Experimentally, SmPdSn (Pnma) has a volume of 22.48 Å³/atom (diffraction). Within r²SCAN, SmPdSn (Pnma) is found to have a cell volume per atom of 22.9 Å3/atom.

In the lab, V3Ge (Pm-3n) shows a volume of 13.61 Å³/atom (diffraction). Within r2SCAN+rVV10, A15 V3Ge is found to have a cell volume per atom of 13.2 Å3/atom.

In experiments on Ca3SbN (Pm-3m), the volume is 22.87 Å³/atom (diffraction). antiperovskite Ca3SbN was studied in r2SCANh, where its cell volume per atom equals 22.8 Å3/atom.

When SrTiO3 (I4/mcm) is measured, the volume is 11.84 Å³/atom (diffraction). tetragonal strontium titanate was studied in r²SCAN, where its cell volume per atom equals 11.9 Å3/atom.

In experiments on Mg2P2Se6 (R-3), the volume is 23.91 Å³/atom (diffraction). Within HSE06+D3, Mg2P2Se6 (R-3) is found to have a cell volume per atom of 22.4 Å3/atom.

Experimentally, ZrMo2O8 (Pmn21) has a volume of 17.87 Å³/atom (diffraction). ZrMo2O8 (Pmn21) was studied in r²SCAN, where its cell volume per atom equals 18.1 Å3/atom.

Within HSE, chromium tantalate (CrTaO4) (I41md) is found to have a cell volume per atom of 10.8 Å3/atom.

Mg4CdTe5 (I-4) was studied in r2SCAN+rVV10, where its cell volume per atom equals 33.6 Å3/atom.